{"compound": "HgS", "space_group": "C2", "method": "MACE-MPA-0+D3(BJ) (machine-learned potential)", "V/N [Å³/atom]": 23.9, "experimental value": "HgS (F-43m): volume = 25.05 Å³/atom (diffraction)"}
{"compound": "InPd4Au", "space_group": "P3m1", "method": "PET-OMAD-S (machine-learned potential)", "V/N [Å³/atom]": 15.9}
{"compound": "Hg2Cd3S5", "space_group": "R3m", "method": "PET-OMat-S (machine-learned potential)", "V/N [Å³/atom]": 26.5}
{"compound": "SnPtLa", "space_group": "P-6m2", "method": "HSE06", "V/N [Å³/atom]": 24.8, "experimental value": "SnPtLa (Pnma): volume = 23.63 Å³/atom (diffraction)"}
{"compound": "VW2MoSi8", "space_group": "P4/mmm", "method": "LDA", "V/N [Å³/atom]": 13.0}
{"compound": "CuSrGe", "space_group": "P6_3/mmc", "method": "BEEF-vdW", "V/N [Å³/atom]": 24.4}
{"compound": "Al5Cu2Ru3", "space_group": "P4/mmm", "method": "MACE-MPA-0 (machine-learned potential)", "V/N [Å³/atom]": 13.5}
{"compound": "BaSe3", "space_group": "P-42_1m", "system": "under an applied pressure of 1 GPa", "method": "PBEsol", "V/N [Å³/atom]": 26.2, "experimental value": "BaSe3 (P-421m) at ambient pressure: volume = 28.15 Å³/atom (diffraction)"}
{"compound": "Al2ZnCuLa", "space_group": "I-4m2", "method": "HSE06", "V/N [Å³/atom]": 19.8}
{"compound": "CuO", "space_group": "P42/mmc", "system": "+1.5% biaxial strain in the (100) plane", "method": "r²SCAN", "V/N [Å³/atom]": 10.9, "experimental value": "unstrained CuO (C2/c): volume = 10.13 Å³/atom (diffraction)"}
{"compound": "AgGeP", "space_group": "R3m", "method": "PBEsol", "V/N [Å³/atom]": 21.6}
{"compound": "SrZnCdF6", "space_group": "P312", "method": "CHGNet 0.3.0 (machine-learned potential)", "V/N [Å³/atom]": 16.1}
{"compound": "Ru2GeSn", "space_group": "P4/mmm", "method": "LDA", "V/N [Å³/atom]": 14.8}
{"compound": "FeGe2", "space_group": "I4/mcm", "system": "-2.4% uniaxial strain along [001]", "method": "r²SCAN", "V/N [Å³/atom]": 14.1}
{"compound": "HOF", "space_group": "P2_12_12_1", "system": "under an applied pressure of 4 GPa", "method": "MACE-MPA-0+D3(BJ) (machine-learned potential)", "remark": "doubtful: it relaxed to a cell whose proportions differ from the given one's by over 8%", "V/N [Å³/atom]": 8.7}
{"compound": "SnY3As4", "space_group": "Pm-3m", "method": "r²SCAN", "V/N [Å³/atom]": 24.8}
{"compound": "Y2Ti2SiGe", "space_group": "Imma", "method": "vdW-DF3-opt1", "V/N [Å³/atom]": 20.2}
{"compound": "MnBa2O2Cl2", "space_group": "I4/mmm", "method": "rVV10", "remark": "not the ground state", "V/N [Å³/atom]": 20.8}
{"compound": "Mg3La", "space_group": "P6_3/mmc", "method": "PET-MAD-S 1.6 (machine-learned potential)", "V/N [Å³/atom]": 27.3, "experimental value": "Mg3La (Fm-3m): volume = 26.16 Å³/atom (diffraction)"}
{"compound": "CaVMnP2", "space_group": "I-4m2", "method": "PBEsol", "V/N [Å³/atom]": 15.3}
{"compound": "Al4CN2O", "space_group": "I-42m", "method": "r²SCAN", "V/N [Å³/atom]": 10.8}
{"compound": "NbIr", "space_group": "P21/m", "method": "LDA", "V/N [Å³/atom]": 15.5, "experimental value": "NbIr (P4/mmm): volume = 15.66 Å³/atom (diffraction)"}
{"compound": "MnCuYGe2", "space_group": "I-4m2", "system": "[110] axis strained uniaxially by -0.75%", "method": "HISS", "V/N [Å³/atom]": 17.9}
{"compound": "NaLaIn2Cl6", "space_group": "R3", "method": "HSE06", "V/N [Å³/atom]": 32.9}